Calculations on Ag8Pb in I4/mmm with HSE06 (remark: doubtful: the k-mesh, or the interpolation on it, may be too coarse) yield a near-Fermi-level density of states (DOS, window half-width ≈ 0.2 eV) of 0.197 states/eV per atom.
With r2SCAN+rVV10, we obtain for C40 NbSi2 in P6422 a V/N of 14.5 Å3/atom. Measurements on it find a volume of 14.60 Å³/atom (diffraction).
With LDA, we obtain for FeAlSn in I4mm a V/N of 14.7 Å3/atom.
Calculations on Ni3Pd2Al in C2/m (cell parameters taken from Ni3Cu2Al) with TASK yield a near-Fermi-level density of states (DOS, window half-width ≈ 0.2 eV) of 0.833 states/eV per atom.